crystal	symmetry	system	theory	remark	result	experimental value
CoPt3O6	Cmmm	at 8 GPa	PBEsol	not the ground state	net magnetic moment μ 0.30 μB per atom	-
Ca2CdTe3	P-3m1	-	PET-MAD-S 1.6 (machine-learned potential)	-	volume 31.0 Å^3/atom	-
TiCd2Sn	P4/mmm	-	HSE06	-	formation energy -0.06 eV per atom	-
Ba2Lu2Ag2SeS5	Cm	-	TM	-	hole conductivity effective mass (directional harmonic mean) 0.537 mₑ	-
WAg2Ni	Pmmm	-	PBEsol	without LO-TO splitting	highest optical phonon frequency at Γ 251 cm^-1	-
TiAl3	P-1	-	HSE06	-	density of states N(E) averaged over approximately EF ± 0.4 eV 0.344 states/eV per atom	-
FeRh2In	R-3m	-	AM05+SOC	not the ground state	net magnetic moment μ 0.00 μB per atom	-
ferroelectric LiNbO3	-	-	LC-ωPBE	-	calculated smallest valence-to-conduction band gap at the same k-point 10.58 eV	smallest direct gap = 4.0 eV (single crystal, 298 K, direct transition)
SrSnO3	Imma	-	r2SCAN+D3(BJ)	without LO-TO splitting	highest optical phonon frequency at Γ 775 cm^-1	-
CoNi3	C2/m	-	HSE06	doubtful: the cell isn't fully relaxed	density of states N(E) averaged over approximately EF ± 0.4 eV 0.336 states/eV per atom; spin polarisation near the Fermi level -38.81 %; highest spin moment of any atom 2.215 μ_B	CoNi3 (alloy, Fm-3m): ordered moment = 1.9 μB (for Co, neutron diffuse scattering)
Pb2HgSn3Se6	C2/m	-	PET-MAD-S 1.6 (machine-learned potential)	without LO-TO splitting	highest optical phonon frequency at Γ 195 cm^-1	-
HfPdIn2	P4/mmm	-	r2SCAN	-	basal-plane ρλ 15.89 10⁻¹⁶ Ω m²; c-axis resistivity–mean free path product 14.27 10⁻¹⁶ Ω m²	-
AlNbO4	F-43m	at 8 GPa	LDA	-	lowest ω_opt(Γ) (< 0 if imaginary) -152.4 cm^-1; one-third of the trace of the high-frequency dielectric tensor 2.337; directionally averaged long-wavelength refractive index 1.529; refractive index difference ne − no 0.000	-
Si5Ge	P21	-	PET-OMat-S (machine-learned potential)	-	alloy formation energy referenced to the P43212 phases of germanium and silicon 21.97 meV per atom	-
MgIn2S4	P-42m	lattice parameters set to MgIn2Se4 values	r2SCAN	without LO-TO splitting	highest optical phonon frequency at Γ 295 cm^-1	-
GaSBr	Pmn21	-	LDA	-	electron effective mass 0.27 mₑ	-
Ti3Zn6Si2Ge	C2/m	-	BEEF-vdW	-	formation energy -0.27 eV per atom	-
GeSbSe3	R-3	-	rVV10	-	second-order elastic constant C44 12.44 GPa; max. Γ phonon freq. (computed cell) 294.0 cm^-1; ν_VRH 0.287	-
LiNaAl2S4	I-4	lattice parameters set to LiAgAl2S4 values	PBEsol	without LO-TO splitting	highest optical phonon frequency at Γ 461 cm^-1	-
2H-SiC	P63mc	[1-100]–[11-20] shear strain: +1.5%	r2SCAN+D4	-	energy relative to the unstrained structure 1.548 meV per atom; shearing stress 3.220 GPa	-
CsZnTlF4	I4mm	-	rMS-RPBEl	-	formation energy -2.11 eV per atom	-
MgAuSb	F-43m	on the lattice of MgPtSb	PBEsol	-	intrinsic resistivity at 300 K 20.2 μΩ-cm	-
ordered BaSe0.25Te0.75	Cmmm	(001)-plane biaxial strain: +0.8%	PBEsol	-	volume 40.5 Å^3/atom	-
alpha-RbN3	-	-	r2SCAN	-	crystal density 2.840 g cm⁻³; average nearest-neighbor distance 1.657 Å; unit-cell parameter a 6.313 Å; c-axis lattice parameter 7.480 Å; average nearest-neighbor distance at the 8-coordinate Rb site 3.097 Å	density = 2.788 g/cm³ (293 K), a = 6.36 Å (tetragonal)
TaNbCN	P-6m2	-	TPSS	-	formation energy -0.77 eV per atom	-
ordered Al0.5Ga0.5Pd	Cmcm	-	PBEsol	-	volume 14.2 Å^3/atom	-
ordered Ba2Sb0.5As0.5	Cmcm	-	r2SCAN	-	formation energy -1.06 eV per atom	-
Y4Ge2N	I4/mmm	-	PBEsol	-	bulk modulus 89 GPa	-
Hf2MoTiN2	Amm2	-	OFR2	-	calculated band gap Eg 0.00 eV	-
RbKAu2C4	P-4m2	-	SevenNet-0 (machine-learned potential)	-	formation energy 0.12 eV per atom	-
RbCu2VS4	Ama2	-	MACE-MPA-0 (machine-learned potential)	-	lowest ω_opt(Γ) (< 0 if imaginary) 38.76 cm^-1	-
Sc2InO	R-3m	-	HSE06	-	formation energy -1.74 eV per atom	-